At the DFT-HSE06 level, KPd2GaSe4 (space group P4/nmm) shows a ΔE_f of -0.70 eV/atom. According to DFT-HSE06, Bi2MgO6 (space group P-31m, No. 162) has a theoretical min. direct gap of 2.92 eV, a theoretical band gap with SOC of 2.81 eV, a crystal density of 5.96 g/cm³ and an energy above the convex hull of competing phases of 213 meV per atom. Experiment gives Bi2MgO6 (phase not stated) a band gap of 1.8 eV (approximate, n-type conductor). Experiment gives Bi2MgO6 (trirutile, P42/mnm) a band gap of 1.66 eV (powder, UV-Vis diffuse reflectance). According to a learned potential (on structures that it relaxed and DFT didn't), Na2GeO3 (space group Cmc21, No. 36) (ion: H, by: interstitial, directions: 1) has a hydrogen interstitial migration energy along the most favorable pathway (machine-learning potential) of 0.33 eV. According to DFT-r2SCAN, Y27Ge53 (space group C2, No. 5) has an average volume per atom of 21.9 Å3/atom. According to the study of a defect (r²SCAN, against HSE06's band edges, with one trapped carrier's self-interaction removed), the Ca_La defect in La6TeO12 (space group R-3, No. 148) has a formation energy of the dopant with the Fermi level at midgap of 0.38 eV. At the RPA, on RPBE's structures level, the (111) Pt2NiGa surface (space group Fmmm, No. 69) shows an adsorption energy ΔE_ads of H at the random-phase approximation (RPA) level of -0.46 eV. According to DFT-r2SCAN, Al2GeO4F2 (space group P42/mnm, No. 136) has a bulk modulus K of 208 GPa. According to r²SCAN+rVV10, BaHgSe2 (space group Pnma, No. 62) has a ΔE_f of -1.35 eV/atom. According to r²SCAN+rVV10, the (101) face of omeiite (OsAs2) (space group Pnnm, No. 58) has a work function φ of 5.03 eV. At the B3LYP level, BeCd7PbSi7As12P4 (space group P1, No. 1) shows an average volume per atom of 24.2 Å3/atom. At the DFT-r2SCAN level, the He_i defect in Hf2Ta2N5 (space group C2/m, No. 12) shows a He–host binding energy for a single guest atom of -0.95 eV, a V(host + one He atom) − V(host) of 1.7 Å³ and a change in total magnetization of the cell upon insertion of one He atom of 0.00 μB. According to DFT-r2SCAN, the (110) TaPtAl surface (space group F-43m, No. 216) has an E_surf of 2.59 J/m². At the r²SCAN+rVV10 level, Sc3Nb3Os8Sn2 (space group Pm-3m) shows an average volume per atom of 16.1 Å3/atom. At the DFT-r2SCAN level, AgMg2AlTe4 (space group I-4, No. 82) shows a bulk modulus K of 42 GPa. According to DFT-PBEsol, V2O5 (space group Fdd2, No. 43) has a magnetic moment of 0.00 Bohr magnetons per atom. At the DFT-r2SCAN level, the (105) CaPt2Al2 surface (space group I4/mmm, No. 139) shows a work function φ of 3.56 eV. According to DFT-r2SCAN, SrBe4O5 (space group Pmn21, No. 31) has a bulk modulus K of 123 GPa. According to G₀W₀@r²SCAN (with r²SCAN's spin-orbit coupling added), SbB3Se6 (space group P-1, No. 2) has a theoretical spin-orbit-corrected G0W0 minimum direct gap of 3.28 eV and a theoretical energy difference between the lowest direct and fundamental quasiparticle gaps (G₀W₀ including spin–orbit coupling) of 0.12 eV. At the DFT-HSE06 level, GdAg2RhC16N12 (space group Pm, No. 6) shows a theoretical band-gap energy of 1.91 eV. At the DFT-PBEsol level, rhombohedral BiAlO3 shows a shear modulus of 79 GPa and an E of 200 GPa. At the DFT-r2SCAN level, Zn2VN3 (space group Cmc21, No. 36) shows a theoretical band-gap energy of 1.47 eV. In experiments on Zn2VN3 (alloy, P63mc), the band gap is 2.15 eV (film, optical transmittance edge). At the DFT-r2SCAN level, Ba3YCu4O8 (space group P4/mmm) shows a crystal density of 6.10 g/cm³, an energy above the convex hull of competing phases of 19 meV per atom, a cohesive energy of 5.08 eV/atom and a total DOS at the Fermi energy of 0.26 per eV per atom. At the DFT-PBEsol level, Cs2Zr9Ru12Al5Bi2 (space group P-4m2) shows a crystal density of 8.05 g/cm³, an energy above the convex hull of competing phases of 50 meV per atom and a total DOS at the Fermi energy of 0.67 per eV per atom. According to DFT-r2SCAN, CaAl2C2 (space group P-3m1, No. 164) has an ionisation energy of a hydrogen-like donor of 27.5 meV, an effective Bohr radius of a hydrogenic donor of 14.3 Å and a static dielectric constant for point-charge screening of 17.2. At the r²SCAN+rVV10 level, monoclinic FeAsO4 shows a ΔE_f of -1.50 eV/atom. Experiment gives it a formation enthalpy of -899 kJ/mol (298.15 K, calorimetry). At the r²SCANh level, MgSc7In23TcS48 (space group R3, No. 146) shows a crystal density of 4.41 g/cm³ and an energy above the convex hull of competing phases of 54 meV per atom. At the r²SCAN+rVV10 level, PdIn2I8 (space group C2/m, No. 12) shows a magnetic moment of 0.00 Bohr magnetons per atom. At the r²SCAN+rVV10 level, CaThGeTe (space group P4/mmm, No. 123) (face: (0 0 1)) shows a contribution of {001} to the surface area of the equilibrium crystal shape (ECS) of 36 %. According to DFT-r2SCAN, the (301) surface of Fe4Co5 (space group I4/mmm) has a work function φ of 4.86 eV. According to G₀W₀@r²SCAN, Tl3CaHgTa3O14 (space group R-3m) has a theoretical G0W0 band gap of 2.05 eV. At the HISS level, Lu2Zn4ThO4S5 (space group I-4m2, No. 119) shows a theoretical electronic band gap at the HISS level of 4.17 eV and an offset of the lowest direct gap above the band gap calculated with HISS of 0.00 eV. At the r²SCAN+rVV10 level, BaLa2SnOSe (space group P4/nmm, No. 129) shows a crystal density of 5.86 g/cm³, an energy above the convex hull of competing phases of 3 meV per atom, a cohesive energy of 5.49 eV/atom and a total DOS at the Fermi energy of 0.16 per eV per atom.